DFT results

Calculations on TaAl intermetallic (#141) with PBEsol yield a volume of 16 Å³ per atom.
Calculations on Ca3MgAg2 intermetallic (#123) with AM05 yield a volume of 26 Å³ per atom.
Calculations on Hg4S2SeTe (#8) with MACE-MPA-0 (machine-learned potential) yield a volume of 31 Å³ per atom.
With PET-OMAD-S (machine-learned potential), we obtain for Ga3BAs2Sb2 (#25) a volume of 23 Å³ per atom.
Calculations on Sr3ZnO4 (strontium zinc oxide) (#121) with SevenNet-0 (machine-learned potential) yield a volume of 18 Å³ per atom.
Calculations on Zr6WPt (I4/mmm) with r2SCAN yield a volume of 21 Å³ per atom.
Calculations on LiPd2Sn intermetallic (#225) with PET-OMat-S (machine-learned potential) yield a volume of 16 Å³ per atom. As measured, it has a volume of 15.36 Å³/atom (diffraction).
Calculations on Y6Pd2LiAg3 intermetallic (#107) with r2SCAN yield a volume of 23 Å³ per atom.
Calculations on delafossite AgInO2 with r2SCAN yield a volume of 15 Å³ per atom. As measured, AgInO2 (R-3m) has a volume of 14.63 Å³/atom (diffraction).
With PBEsol, we obtain for HfWIn4 (F-43m) a volume of 21 Å³ per atom.
Calculations on Pb2HgSn2S5 (lead mercury tin sulfide) (#166) with HISS yield a volume of 24 Å³ per atom.
Calculations on Li2InAlSeS3 (#1) (+0.8% (001) biaxial strain) with PET-MAD-S 1.6 (machine-learned potential) yield a volume of 22 Å³ per atom.
Calculations on AlSc2Ga2N5 (aluminum scandium gallium nitride) (#166) with r2SCAN yield a volume of 10 Å³ per atom.
With PBEsol, we obtain for Pb5SnS2Te4 (Pm) (-1.2% biaxial strain in the (100) plane) a volume of 30 Å³ per atom.
With TM, we obtain for LaZnSi (lanthanum zinc silicide) (#194) a volume of 22 Å³ per atom.
Calculations on TlInS (thallium indium sulfide) (#63) (-0.8% (001) biaxial strain) with LDA yield a volume of 25 Å³ per atom.